Simulation summary

CoNi3Cu4 [Cmm2]
functional: MACE-MPA-0 (machine-learned potential)
remark: without LO-TO splitting
highest-frequency Γ mode without LO–TO splitting: 259 cm-1

InBi [P-6m2], +1% uniaxial strain along [0001]
functional: r2SCAN
remark: doubtful: the k-mesh, or the interpolation on it, may be too coarse
D(E) averaged from about 0.2 eV below to about 0.2 eV above E_F: 0.511 states/eV per atom
energy difference ΔE with respect to the unstrained lattice: 0.435 meV/atom
uniaxial stress σ (positive in tension): 0.583 GPa

In4GaSb4As [I-4m2]
functional: PBEsol
density: 5.642 g/cm³
mean nearest-neighbour distance: 2.728 Å
unit-cell parameter a: 4.509 Å
c: 31.59 Å
average distance from the Sb site to its 4 nearest neighbors: 2.773 Å

W5Ag3 [Cmm2]
functional: EAM (force field)
remark: without LO-TO splitting
highest-frequency Γ mode without LO–TO splitting: 229 cm-1

Mg4CdHgS6 [P1]
functional: HSE06
theoretical E_gap: 3.16 eV

PdAuSn4 [P4/mmm]
functional: PET-OMat-S (machine-learned potential)
remark: without LO-TO splitting
highest-frequency Γ mode without LO–TO splitting: 133 cm-1

Fe3Cu [P4/mmm], lattice parameters set to Fe3Ir values
functional: r2SCAN
bulk modulus B_0: 112 GPa

B20-type MnGe, +3% strain along the [001] axis, no transverse cell relaxation
functional: PBEsol
D(E) averaged from about 0.2 eV below to about 0.2 eV above E_F: 0.589 states/eV per atom
spin polarisation in the vicinity of the Fermi level: 2.60 %
largest local spin magnetic moment μ_spin: 2.079 μB
energy difference ΔE with respect to the unstrained lattice: 8.875 meV/atom
uniaxial stress σ (positive in tension): 7.489 GPa
observed: unstrained MnGe (B20 cubic, P213): ordered moment 1.83 μB (for Mn, 10 K, neutron powder diffraction)